Task: estimate the r2SCAN result for Bi2Cu4O5 (Pnna).
Answer: mean atomic volume 14.4 Å^3/atom

Q: What does r2SCAN give for a (110)-oriented Sc$_2$CuSi$_3$ surface (Fmmm)?
A: The surface energy γ is 1.27 J/m^2.

Task: estimate the r2SCAN result for a (112)-oriented Fe$_3$Pt$_4$Al surface (P4/mmm).
Answer: surface energy γ 1.69 J/m^2

Q: What does r2SCAN give for a (0001)-oriented Hf$_2$Mn$_3$Ge surface (P6$_3$/mmc)?
A: The work function is 3.77 eV.

Task: estimate the the free ion's multiplets result for Sm$_2$Os$_2$Al (Immm).
Answer: free-ion μ$_{eff}$ of the f ion at 300 K 1.6 μ_B

Task: estimate the r²SCAN+D4 result for P$_4$O$_3$S$_6$ (P2$_1$/m).
Answer: B$_0$ 11 GPa

Task: estimate the r2SCAN result for a (111)-oriented In$_2$SnTe surface (I-42d).
Answer: surface energy γ 0.46 J/m^2

In the lab, Ni2MnSn (Fm-3m) shows a saturation magnetisation of 0.754 T (full Heusler, approximate value).
Q: What does r2SCAN give for L21 Ni$_2$MnSn?
A: The largest local moment is 3.84 μ_B, the μ_0M_s is 0.95 T, the absolute value of the spin polarization at E$_F$ is 22 % and the energy by which FM order is favored over the best competing order is 83 meV per magnetic atom.

When YN (Fm-3m) is measured, the density is 5.9 g/cm³ (cubic, theoretical density) and the cohesive energy is 1197 kJ/mol (heats of formation).
Q: What does r2SCAN give for rock-salt YN (Fm-3m)?
A: The density ρ is 5.83 g/cm³ and the cohesive energy of the solid is 6.41 eV atom⁻¹.

In experiments on Ag3AsO4 (P-43n), the formation enthalpy is -634.6 kJ/mol.
Q: What does r2SCAN give for silver(I) arsenate (P-3m1)?
A: The formation energy per atom is -0.74 eV atom⁻¹.

Q: What does r2SCAN give for Cu2BeSnSe4 (I-4)?
A: The formation energy per atom is -0.49 eV atom⁻¹.

Q: What does r²SCAN+rVV10 give for a (102)-oriented HgGeS surface (P2$_1$/m)?
A: The surface energy γ is 0.28 J/m^2.

In experiments on SnO2 (P42/mnm), the band gap is 3.6 eV (rutile, direct, low temperature).
Task: estimate the HSE06 result for rutile tin dioxide (P4$_2$/mnm).
Answer: calculated E$_{gap}$ 2.82 eV

In experiments on LuVO3 (Pnma), the ordered moment is 1.18 μB (distorted perovskite, for V, 4.2 K, neutron diffraction).
Q: What does r²SCAN+U give for LuVO$_3$ (Pnma)?
A: The largest local moment is 1.52 μ_B, the μ_0M_s is 0.43 T and the energy by which FM order is favored over the best competing order is 5 meV per magnetic atom.

Q: What does r²SCAN+rVV10 give for barium zirconium borate (R-3c)?
A: The net magnetization is 0.00 Bohr magnetons per atom.

Q: What does PBEsol+DMFT at 600 K give for Fe$_3$Si$_2$O$_8$ (P2$_1$/c)?
A: The relative contribution of one type of magnetic ion to the states at the poorer band edge (DMFT) is 26 %.

Q: What does r2SCAN give for a (10-10)-oriented ε-iron carbide surface?
A: The surface energy γ is 2.36 J/m^2.

Q: What does r²SCAN+rVV10 give for SnGe$_3$Te$_4$ (Pm-3m)?
A: The mean atomic volume is 27.6 Å^3/atom.

Q: What does r2SCAN give for NaLiV$_2$O$_6$ (C2/c)?
A: The B$_0$ is 44 GPa.

Q: What does r²SCAN+rVV10 give for MgCr2S4 (Fd-3m)?
A: The B$_0$ is 91 GPa.

Q: What does r2SCAN give for Rh3CuZn4 (I4/mmm)?
A: The mean atomic volume is 13.1 Å^3/atom.

Q: What does r2SCAN give for CdMnS2 (P3m1)?
A: The largest local moment is 4.20 μ_B, the μ_0M_s is 0.00 T and the energy by which FM order is favored over the best competing order is -83 meV per magnetic atom.

Task: estimate the r²SCAN+rVV10 result for sodium sulphide (Pnma).
Answer: net magnetization 0.00 Bohr magnetons per atom

Q: What does r²SCAN, harmonic give for BaZn$_2$O$_3$ (Cmc2$_1$)?
A: The min. optical phonon freq. at Γ (DFT-r2SCAN, neg. if imag.) is 63 1/cm, the r2SCAN wavenumber of the highest optical mode at Γ excluding the non-analytical term is 580 1/cm, the ω$_{min}$ at cell-doubling q-points (r2SCAN, negative if imaginary) is -16 1/cm, the max. imag. phonon freq. (r2SCAN, listed as negative, 0 if none) is -16 1/cm and the highest phonon frequency calculated with r2SCAN is 588 1/cm.

Task: estimate the r2SCAN result for a (211)-oriented chromium tetraboride surface (Im-3m) (spin-unpolarized).
Answer: surface energy γ 0.01 J/m^2

Task: estimate the r2SCAN result for Sm$_4$Cd$_3$ (R-3).
Answer: mean atomic volume 28.1 Å^3/atom

Q: What does r²SCAN+rVV10 give for AgGaO2 (Pna21)?
A: The formation energy per atom is -1.36 eV atom⁻¹.

Q: What does G0W0@r²SCAN (with r²SCAN's spin-orbit coupling added) give for InGa$_2$AlO$_6$ (P-1)?
A: The calculated smallest direct gap from G0W0 with spin-orbit coupling is 4.95 eV and the calculated difference between the direct and fundamental band gaps (G0W0+SOC) is 0.02 eV.

Experimentally, HfTe5 (Cmcm) has a density of 6.858 g/cm³ (X-ray lattice constants).
Q: What does rev-vdW-DF2 give for hafnium pentatelluride (Cmcm)?
A: The density ρ is 6.78 g/cm³, the energy above the convex hull of competing phases is -4 meV atom⁻¹ and the N(E$_F$) is 0.07 per eV per atom.

Task: estimate the r²SCAN+rVV10 result for Au$_2$GeSeS$_2$ (Cmc2$_1$).
Answer: net magnetization 0.00 Bohr magnetons per atom

In the lab, Ba2MnS3 (Pnma) shows a volume of 26.93 Å³/atom (diffraction).
Q: What does r2SCAN give for Ba$_2$MnS$_3$ (Pnma)?
A: The mean atomic volume is 27.3 Å^3/atom.

Task: estimate the AFQMC on cohesion (against r²SCAN) result for NaBeAsO$_4$ (I-4).
Answer: cohesive energy correction ΔE$_{coh}$ from AFQMC 0.01 eV atom⁻¹